Computed values

revPBE gives tetragonal Mn2Sb a spin moment of Mn of 3.56 μB. Experiment gives it an ordered moment of 2.1 μB (Cu2Sb type, for Mn, Mn1 site, antiparallel to Mn2). DFT (PBEsol) gives pyrite-type MnTe2 a spin moment of Mn of 2.22 μB. When it is measured, the ordered moment is 4.28 μB (for Mn, 4 K, neutron diffraction). SCAN predicts that MnBr2 in No. 164 has a spin moment of Mn of 4.50 μB. In experiments on it, the ordered moment is 5 μB (CdI2 type, for Mn). DFT (r2SCAN) gives MnSiO3 clinopyroxene a spin moment of Mn of 4.19 μB. BEEF-vdW gives BaMnO3 in No. 186 a spin moment of Mn of 2.32 μB. In the lab, BaMnO3 (hexagonal, P63/mmc) shows an ordered moment of 3 μB (for Mn, 1.8 K). r²SCAN+D3 predicts that Mn4Nb2O9 in No. 165 (remark: D3 may have made this false) has a spin moment of Mn of 4.10 μB. In experiments on it, the ordered moment is 5 μB (trigonal, for Mn, 4.2 K). r²SCAN+D3 predicts that Mn3Ta2O8 in No. 88 (remark: D3 may have made this false) has a spin moment of Mn of 4.20 μB. DFT (PBEsol) predicts that L21 Rh2MnSn has a spin moment of Mn of 3.63 μB. r²SCAN with its own U and V predicts that hausmannite (Mn3O4) (DFT+U geometry obtained with the r2SCAN functional) has a spin moment of Mn of 4.12 μB. Experiment gives it an ordered moment of 3.64 μB (hausmannite, for Mn, 4.7 K, octahedral B site). DFT (PBE) gives NiAs-type MnAs a spin moment of Mn of 2.87 μB. Experiment gives it an ordered moment of 2.7 μB (NiAs type, powder, for Mn, 293 K, magnetic form factor extrapolated to zero scattering vector, neutron diffraction). HSE06+D3 gives MnNb2O6 in No. 60 (remark: D3 may have made this false) a spin moment of Mn of 4.21 μB. MS2 gives chalcopyrite MnGeAs2 a spin moment of Mn of 3.97 μB. hybrid DFT (HSE06) gives MnPt in No. 123 a spin moment of Mn of 4.31 μB. Measurements on it find an ordered moment of 4.3 μB (tetragonal, for Mn, 290 K). revPBE predicts that Bi2MnTe4 in No. 166 (remark: it relaxed far from the starting structure) has a spin moment of Mn of 4.33 μB. Experimentally, it has an ordered moment of 4.04 μB (for Mn, 10 K, neutron powder diffraction). MS2 predicts that MnGeP2 in No. 122 has a spin moment of Mn of 3.83 μB. MS2 predicts that Sm2Mn3Sb4S12 in C2/m (remark: 4f moments left out) has a spin moment of Mn of 4.19 μB.